Computed values

formula  symmetry  case  measured  theory  remark  result
Ag₅CuSn₂  Pmm2, no. 25  under uniaxial strain of +1.5% in the [100] direction, other dimensions fixed  -  DFT (PBEsol)  -  density of states within about 0.2 eV of the Fermi level 0.266 states/eV per atom; energy relative to the unstrained cell 1.680 meV/atom; uniaxial stress, positive in tension 2.197 GPa
RhCuAl4  I422  +2% uniaxial strain along [001]  -  DFT (PBEsol)  doubtful: the k-mesh, or the interpolation on it, may be too coarse  density of states within about 0.2 eV of the Fermi level 0.385 states/eV per atom
In2AsSb  R-3m  -  -  DFT (r2SCAN)  -  density of states within about 0.2 eV of the Fermi level 0.518 states/eV per atom
Lu₂AgGa  P4/mmm, no. 123  under 6 GPa pressure  -  DFT (PBE)  -  density of states within about 0.2 eV of the Fermi level 0.544 states/eV per atom
Ru₂CrAg₂  I4/mmm, no. 139  under 7.5 GPa pressure  -  DFT (PBE)  -  density of states within about 0.2 eV of the Fermi level 0.997 states/eV per atom
Ti₂W₂Cu  Cm, no. 8  -  -  DFT (LDA)  -  density of states within about 0.2 eV of the Fermi level 1.028 states/eV per atom
V₃Al  Pm-3n, no. 223  -  -  AM05  -  density of states within about 0.2 eV of the Fermi level 1.934 states/eV per atom
InTiO₃  Pm-3m, no. 221  with the lattice vectors of LaTiO₃  -  DFT (r2SCAN)  -  density of states within about 0.2 eV of the Fermi level 0.277 states/eV per atom
Rh₂Cu  I4/mcm, no. 140  (100) in-plane biaxial strain of +1%  -  WC  -  density of states within about 0.2 eV of the Fermi level 1.532 states/eV per atom; spin polarisation near the Fermi level -6.75 %; largest spin moment on one atom 0.746 μB
In₂GaTe₂Se  Immm, no. 71  under 2 GPa pressure  -  DFT (PBEsol)  -  density of states within about 0.2 eV of the Fermi level 0.343 states/eV per atom
GeBiSbSe₄  R3m, no. 160  -  -  optB88-vdW  doubtful  density of states within about 0.2 eV of the Fermi level 0.196 states/eV per atom
CdCuO₂  P3m1, no. 156  under uniaxial strain of +2.4% in the [0001] direction, other dimensions fixed  -  DFT (LDA)  -  density of states within about 0.2 eV of the Fermi level 0.748 states/eV per atom; largest spin moment on one atom 0.003 μB
ordered Hf₀.₅Ti₀.₅  Pm-3m, no. 221  -  -  DFT (PBEsol)  -  density of states within about 0.2 eV of the Fermi level 2.140 states/eV per atom; mean Fermi velocity 3.053 10⁵ m/s; energy relative to the C2 structure 110.0 meV/atom
MnCoTe₂S₂  Pm, no. 6  (001) in-plane biaxial strain of +3.6%  -  DFT (PBEsol)  doubtful  density of states within about 0.2 eV of the Fermi level 0.674 states/eV per atom; spin polarisation near the Fermi level 13.90 %; largest spin moment on one atom 2.900 μB
CuSe (copper(II) selenide)  -  ultrathin sheet  -  DFT (PBEsol)  -  density of states within about 0.2 eV of the Fermi level 0.628 states/eV per atom
CoNiO₄  -  ultrathin sheet  -  DFT (LDA)  -  density of states within about 0.2 eV of the Fermi level 0.489 states/eV per atom; spin polarisation near the Fermi level -75.49 %; largest spin moment on one atom 0.714 μB
AlB₃N₂As₂  Pmm2, no. 25  -  -  rVV10  -  density of states within about 0.2 eV of the Fermi level 0.233 states/eV per atom
Co₅PdGe₂Si  Amm2, no. 38  with the lattice vectors of Pt₅PdGe₂Si  -  DFT (PBE)  -  density of states within about 0.2 eV of the Fermi level 1.075 states/eV per atom; spin polarisation near the Fermi level -73.75 %; largest spin moment on one atom 1.405 μB
WMoIrPt  Pmm2, no. 25  -  -  LDA (VWN)  -  density of states within about 0.2 eV of the Fermi level 0.514 states/eV per atom; mean Fermi velocity 5.330 10⁵ m/s
BaInBi  P6₃/mmc, no. 194  -  -  PBEsol+D3(BJ)  doubtful  density of states within about 0.2 eV of the Fermi level 0.714 states/eV per atom
CrMoO6  P4/mmm  -  -  DFT (PBE)  -  density of states within about 0.2 eV of the Fermi level 0.429 states/eV per atom; spin polarisation near the Fermi level -37.95 %
Mn₃Ge  P6₃/mmc, no. 194  biaxially strained by +3.6% in the (10-10) plane, cell otherwise fixed  Mn3Ge (P63/mmc): ordered moment 2.5 μB (for Mn, roughly, at 100 K, by neutron diffraction, on a powder)  DFT (PBE)  -  density of states within about 0.2 eV of the Fermi level 0.757 states/eV per atom; spin polarisation near the Fermi level 5.22 %; largest spin moment on one atom 2.004 μB; energy relative to the unstrained cell 30.00 meV/atom; mean in-plane stress, positive in tension 10.90 GPa
FeB (iron monoboride)  Pnma, no. 62  under uniaxial strain of -4.5% in the [100] direction, other dimensions fixed  unstrained FeB (Pnma): ordered moment 1.1 μB (for Fe, 4 K, magnetisation)  MS2  -  density of states within about 0.2 eV of the Fermi level 0.500 states/eV per atom; spin polarisation near the Fermi level -68.58 %; largest spin moment on one atom 1.134 μB
TaHf₂NbGe₄  Pmmm, no. 47  -  -  DFT (r2SCAN)  -  density of states within about 0.2 eV of the Fermi level 0.456 states/eV per atom